## orthorhombic Tl2SrSnS4 (P2_12_12, no. 18)
r2SCAN+rVV10 results
volume: 27 Å³ per atom

## orthorhombic cesium monoxide (Pnma, no. 62)
PBE results
energy of formation: -0.9 eV per atom
expt.: Cs2O (hexagonal, R-3m): formation enthalpy -346 kJ/mol (298 K)

## tetragonal Rb2CdBr2F2 (I4/mmm, no. 139)
an optimally tuned hybrid (PBE-based, with a spin-orbit correction) results
calculated excess of the least direct gap over the band gap, by the optimally tuned hybrid: 0.05 eV

## cubic Ra2AcBiO6 (Fm-3m, no. 225)
PBEsol, harmonic results
lowest optical phonon at Γ (negative if imaginary) by PBEsol: -126 cm⁻¹
highest phonon at Γ without the LO shift by PBEsol: 655 cm⁻¹
lowest phonon among the waves that double the cell (negative if imaginary) by PBEsol: -109 cm⁻¹
most imaginary phonon (negative, or 0 if there is none) by PBEsol: -126 cm⁻¹
top of the phonon spectrum by PBEsol: 661 cm⁻¹

## monoclinic NaCu2O2(SO4)2 (C2/m, no. 12)
r2SCAN results
largest atomic moment: 0.60 μB
magnetisation: 0.07 T
lead of parallel spins over the best other order: 7 meV per magnetic atom

## Tl2AgPTe4 (I-42m)
r2SCAN+rVV10 results
net moment: 0.0 μB per atom

## Cs3CrF5 (P4/mmm)
r2SCAN+U results
energy of formation: -2.8 eV per atom

## monoclinic AgHgOI (P2_1/c, no. 14)
r2SCAN+rVV10 results
energy of formation: -0.3 eV per atom

## hexagonal Cs3FeO3 (P6_3/m, no. 176)
r2SCAN+rVV10 results
volume: 26 Å³ per atom

## double perovskite Ba2CoWO6
HSE06 results
energy of formation: -2.5 eV per atom

## tetragonal EuV2Os4Si2 (I4/mmm, no. 139)
r2SCAN results
largest atomic moment: 6.59 μB
magnetisation: 0.00 T
size of the spin polarisation at Fermi level: 0.0 %
lead of parallel spins over the best other order: -23 meV per magnetic atom

## tetragonal Ta2Ru (I4/mmm, no. 139)
r2SCAN results
net moment: 0.1 μB per atom

## Fr2KYCl6 (I4/m)
r2SCAN+rVV10 results
calculated band gap: 5.8 eV

## matlockite lead fluorochloride
HSE06+D3 results
calculated band gap: 4.5 eV
expt.: optical gap 4.59 eV (single crystal, transmission edge)

## cubic ZnNiAl4O8 (F-43m, no. 216)
r2SCAN+U results
largest atomic moment: 1.68 μB
magnetisation: 0.00 T
lead of parallel spins over the best other order: -2 meV per magnetic atom

## (SBrF2)(BF4) (Cm)
r2SCAN+D4 results
volume: 16 Å³ per atom

## A-type yttrium(III) oxide
r2SCAN results
energy of formation: -3.8 eV per atom
expt.: Y2O3 (C): formation enthalpy -3.9494 eV/atom (298 K)

## tetragonal HfNi12Ga3 (P4/mmm, no. 123)
r2SCAN results
volume: 11 Å³ per atom

## hexagonal Rb2Te2 (P-62m, no. 189)
HSE06 results
calculated band gap: 1.2 eV

## monoclinic SrCaCoN2 (C2/m, no. 12)
r2SCAN results
energy of formation: -0.7 eV per atom

## NaAlTe2 (Pna21)
HSEsol results
energy of formation: -0.8 eV per atom

## trigonal LiMgAlF6 (P312, no. 149)
HSE06 results
calculated least direct gap: 10.30 eV

## tetragonal Sr2CrTcO6 (I4/m, no. 87)
r2SCAN+U results
net moment: 0.1 μB per atom

## tetragonal zirconium boride (I4_1/amd, no. 141)
PBE results
volume: 10 Å³ per atom
expt.: ZrB2 (P6/mmm): volume 10.18 Å³/atom (diffraction)

## rhombohedral Li2TaSbO6 (R3, no. 146)
r2SCAN results
net moment: 0.0 μB per atom

## trigonal HgGeTeO6 (P312, no. 149)
r2SCANh results
calculated least direct gap: 3.08 eV
density: 7.48 g/cm³
energy above competing phases: -19 meV/atom

## rhombohedral Mg2CdMoO6 (R3, no. 146)
r2SCAN results
energy of formation: -2.3 eV per atom

## orthorhombic Cs2CuNbSe4 (Fddd, no. 70)
HSE06 results
calculated least direct gap: 2.91 eV

## orthorhombic Ba2SmInSe5 (Cmc2_1, no. 36)
G0W0 from r2SCAN results
remark: 4f levels left out
least direct gap by G0W0 from r2SCAN: 2.43 eV
excess of the least direct gap over the band gap by G0W0 from r2SCAN: 0.00 eV

## orthorhombic bismuth sulfide iodide (Pnma, no. 62)
HSE06 results
calculated band gap: 2.5 eV
expt.: BiSI (orthorhombic, Pnma): band gap 1.61 eV (nanostructure, UV-vis absorption)

## tetragonal Li7NdC2 (P4/mmm, no. 123)
optB88-vdW results
density: 1.83 g/cm³
states at Fermi level: 0.53 per eV per atom

## rhombohedral BiInSe2 (R-3m, no. 166)
r2SCAN+rVV10 results
net moment: 0.0 μB per atom